Simulation summary

| Compound | Symmetry | Case | experiment | Functional | Remark | Result |
|---|---|---|---|---|---|---|
| rock-salt magnesium sulphide | Fm-3m, no. 225 | - | - | HSE06@PBE | - | theoretical band gap 3.82 eV |
| In2NAs | R3m, no. 160 | neutral H_i defect, biaxially strained by -2% in the (0001) plane (ordered-cell indices), supercell of 28 atoms | - | PBE+D3 | - | density of states within about 0.4 eV of the Fermi level 0.224 states/eV per atom |
| RbNaH2O2 | Pm, no. 6 | Ag_Na defect, 1 out of 6 | - | DFT-PBEsol | - | theoretical widest gap near the Fermi level 2.536 eV; theoretical gap between filled and empty levels 2.536 eV |
| Sb2SeTe2 | P1, no. 1 | neutral V_Sb defect (site 6 of 6), 30-atom cell, chemical potentials of the pure elements | - | r2SCAN+rVV10 | doubtful: it includes the strain energy of another functional's geometry | defect formation energy 1.04 eV |
| Si2CGe | P3m1, no. 156 | (11-20) slab, d_slab = 8.6 Å | - | PET-OMat-S (machine-learned potential) | - | surface energy 0.28 J/m² |
| Ti3Ag | Pm-3m, no. 221 | (111) slab, d_slab = 9.3 Å | - | DFT (LDA) | doubtful: it includes the strain energy of another functional's geometry | surface energy 2.00 J/m² |
| BiSbTe3 | - | neutral V_Te defect (next to 2 Bi and 1 Sb) in a sheet, simulation box of 20 atoms | - | DFT-PBEsol | - | height between the outermost atoms 7.389 Å; mean outward shift of the defect site's first shell of neighbours -0.086 Å; largest shift of a host atom 0.250 Å |
| Rh2Bi | Fm-3m | neutral Bi vacancy, 24-atom cell, Rh-rich | - | SevenNet-0 (machine-learned potential) | - | defect formation energy 2.22 eV |
| Li5TlIn | R3m | (11-20) surface, 9.1 Å film | - | DFT (LDA) | - | work function 3.70 eV |
| Hf5CN4 | R-3m | neutral N vacancy (site 1 of 2), 30-atom cell, from the pure elements | - | DFT-r2SCAN | - | defect formation energy 3.74 eV |
| Mg3ZnCd2O6 | Pm | - | - | MACE-MPA-0 (machine-learned potential) | - | transverse speed of sound in a polycrystal 2.675 km/s; elastic Debye temperature 373.8 K |
| WMo3S4Se4 | Pm, no. 6 | neutral Mo_Se defect (site 2 of 4), simulation box of 24 atoms | - | rev-vdW-DF2 | - | theoretical gap between filled and empty levels 0.000 eV |
| Ga4Se3S | Pm, no. 6 | As_Se defect (site 3 of 3), 1 out of 12 | - | r2SCAN+D3(BJ) | - | lattice constant a 6.462 Å; lattice constant b 3.732 Å; lattice constant c 8.079 Å; mean distance from the doped site to its 3 nearest neighbours 2.393 Å; change in volume per atom -1.121 % |
| AlGa5As6 | P31m | - | - | GFN1-xTB (tight binding) | - | shear modulus (Hill average) 28.50 GPa; Young's modulus (Hill average) 72.10 GPa; energy of mixing from GaAs and AlAs in the P63mc structure -16.12 meV/atom |
| GaAlAsSb | Pmm2, no. 25 | Cd_Ga defect, 1 out of 8 | - | PET-OMat-S+D3(BJ) (machine-learned potential) | - | substitution energy 0.69 eV |
| orthorhombic tridymite (SiO2) | C2221 | (110) surface, 4.4 Å film | bulk SiO2 (P42/mnm): optical gap 8.75 eV (single crystal, 290 K, optical absorption threshold) | DFT-HSE06 | - | theoretical smallest direct gap 7.262 eV |
| Fe2NiSe3 | P21/m | - | - | rev-vdW-DF2 | doubtful | density of states within about 0.4 eV of the Fermi level 0.847 states/eV per atom; spin polarisation near the Fermi level 12.17 %; largest spin moment on one atom 0.999 μB |
| CoPt2Cu | Pmmm, no. 47 | neutral V_Pt defect, 32-atom cell, chemical potentials of the pure elements | - | MACE-MPA-0 (machine-learned potential) | - | defect formation energy 1.75 eV |
| 4Ha-niobium(IV) selenide | - | isolated sheet, 2-layer slab | - | PBE+D3(BJ) | - | cleavage energy 0.63 J/m² |
| ZrPtS2Se2 | P3m1, no. 156 | neutral Se_Pt defect, simulation box of 24 atoms | - | r2SCAN+D3(BJ) | - | mean outward shift of the defect site's first shell of neighbours 0.135 Å; largest shift of a host atom 0.178 Å |
| TiTaTe4 | P-3m1 | - | - | TPSS | - | density of states within about 0.4 eV of the Fermi level 0.548 states/eV per atom |
| CuAlPBr | R3m, no. 160 | isolated sheet, 2-layer slab | - | DFT (LDA) | - | density of states within about 0.2 eV of the Fermi level 0.484 states/eV per atom |
| lead(II) selenite (PbSeO3) | - | isolated sheet | - | DFT-r2SCAN | - | energy of formation -1.01 eV per atom |
| SnSi2Ge3 | Imm2, no. 44 | (010) slab, 6.1 Å film with H-terminated surfaces | - | PBE0@PBE | - | theoretical smallest direct gap 2.432 eV |